Formula; Space group; Case; measured; Functional; Remark; Result
Se; P3121; -0.75% biaxial strain in the (0001) plane; -; PBE+D3(BJ); -; conduction-band effective mass 0.08 mₑ
zirconium monosilicide; Cmmm; -; ZrSi (Cmcm): volume 17.49 Å³/atom (diffraction); DFT (r2SCAN); -; volume 18 Å³/atom
AuIn2; Fm-3m; +0.5% biaxial strain in the (001) plane; -; DFT (PBE); -; "density of states N(E) averaged over approximately EF ± 0.2 eV 0.352 states/eV per atom; mean magnitude of the group velocity on the Fermi surface 11.42 10⁵ m/s; elastic strain energy 0.260 meV/atom; mean in-plane normal stress in the tension-positive convention 0.359 GPa"
WGeSi; Cm; -; -; DFT (PBEsol); doubtful: it includes the strain energy of another functional's geometry; enthalpy of formation -0.2 eV per atom
Sn2Ge2SeTe3; Cm; -3% uniaxial strain along [001], other dimensions held; -; DFT (PBE); -; "elastic strain energy 4.072 meV/atom; uniaxial normal stress (compression negative) -1.484 GPa"
Th₃Cd₅; Cmcm; using the Th₃Tl₅ cell parameters; -; DFT (PBEsol); -; density of states N(E) averaged over approximately EF ± 0.4 eV 1.089 states/eV per atom
CaBe₂CS; P3m1; biaxial ε∥ = +3.6%, (0001) plane; -; revPBE; -; calculated energy gap 1.4 eV
Sc₆BN₇; C2/m; -; -; SevenNet-0 (machine-learned potential); -; volume 11 Å³/atom
2H-silicon carbide; -; -; SiC (3C (zinc blende), F-43m): highest zone-centre phonon 797.5 cm⁻¹ (292 K, FTIR reflectance); PBE+D3(BJ); without LO-TO splitting; highest optical phonon frequency at Γ 843 cm⁻¹
HfZr3O8; P-4m2; -; -; DFT (PBEsol); doubtful; hole effective mass mh* harmonically averaged over directions 1.642 mₑ
LaGdO₂Se; P3m1; -; -; DFT (LDA); -; largest on-site spin moment 6.875 μ_B
ZnO; F-43m; -1% biaxial strain in the (111) plane; -; PET-OMat-S (machine-learned potential); -; minimum optical phonon frequency ω_min at the Γ point (imaginary modes negative) 369.6 cm⁻¹
ScInAl₄N₆; Cm; -; -; DFT (PBE); doubtful; hole effective mass mh* harmonically averaged over directions 1.338 mₑ
ordered Mg₀.₄Zn₀.₆O; R3̄m; -; -; DFT (PBE); -; "a-axis length 3.043 Å; cell length c 37.26 Å; ρ 5.415 g cm⁻³; mean distance to the closest neighbouring atom 2.143 Å; d_min(Mg–first shell) 2.121 Å; maximum first-shell bond length around magnesium 2.140 Å"
ScBiO₃; R3c; -; -; DFT (PBE); doubtful; hole effective mass mh* harmonically averaged over directions 2.422 mₑ
RhCuAl4; P4/mmm; at 3 GPa; -; DFT (PBEsol); -; density of states N(E) averaged over approximately EF ± 0.2 eV 0.456 states/eV per atom